First-principles data

compound  space group  system  theory  remark  result  measured
tetragonal YSc2GaN  P4/mmm  Y(Sc)⁰ defect, 30-atom cell  rMS-RPBEl  -  electronic density of states near the Fermi level (within about 0.4 eV) 0.447 states/eV per atom  -
CePdSb  P63/mmc  Ag substituting for Pd, 12.5% Ag  DFT (PBEsol)  -  electronic density of states near the Fermi level (within about 0.4 eV) 2.830 states/eV per atom; net μ_spin per cell 8.949 μ_B; maximum local spin moment 0.926 μ_B  -
stannite Cu2HgSnSe4  I-42m  -  SOGGA  -  cell volume per atom 23.9 Å3/atom  volume = 24.25 Å³/atom (diffraction)
LiTl  Pm-3m  -  DFT (PBEsol)  -  cell volume per atom 20.0 Å3/atom  volume = 20.32 Å³/atom (diffraction)
rhombohedral TiMo4  R-3m  (0001) facet, 4.5 Å film  DFT (r2SCAN)  -  mean NN distance 2.429 Å; slab thickness between the outermost nuclei 3.100 Å; minimum atomic pair distance r_min 2.364 Å  -
tetragonal CoPdSi  P4/nmm  (100) facet, 14.0 Å film  BEEF-vdW  doubtful: it includes the strain energy of another functional's geometry  surface energy 1.97 J/m²  -
rhombohedral Sn3S4Se2  R3  2D form, 1 layer  MS-PBEl  doubtful  CBM depth below vacuum 4.81 eV  -
LaAu2GaSi  P4/nmm  -  DFT (PBEsol)  -  calculated electronic band gap 0.00 eV  -
scheelite-type ScVO4  I41/a  (001) facet, 13.2 Å film  PBEsol+U  -  surface energy 0.64 J/m²  -
monoclinic PbMn2I6  C2/m  2D form, 2 layers  rVV10  -  energy of cleavage 0.27 J/m²  -
triclinic Rb2TeSeS4  P1  -  MGGAC  doubtful  directional harmonic mean hole mass ⟨1/m_h*⟩⁻¹ 2.243 mₑ  -
trigonal ScCo2ZnGe2  P-3m1  Ni(Co) defect, 1 in 12  r2SCAN+rVV10  -  energy of substitution -0.39 eV  -
KIrS2  R3m  (11-20) surface, 16.6 Å film  r2SCAN+SOC  -  E_vac − E_VBM 3.38 eV  -
FePd2Zn  -  (110) film, about 8 Å thick  DFT (r2SCAN)  -  total magnetic moment per atom 0.89 μ_B/atom  -
hexagonal MnHgSe2  P63/mmc  V(Hg)⁰ defect, 32-atom cell  DFT (PBEsol)  -  electronic density of states near the Fermi level (within about 0.4 eV) 0.431 states/eV per atom; spin polarization near the Fermi level -27.31 %; net μ_spin per cell 20.96 μ_B; maximum local spin moment 2.643 μ_B  -
Y2C electride  R-3m  V(Y)⁰ defect, 36-atom cell, C-rich  DFT (r2SCAN)  -  E_f 2.70 eV  -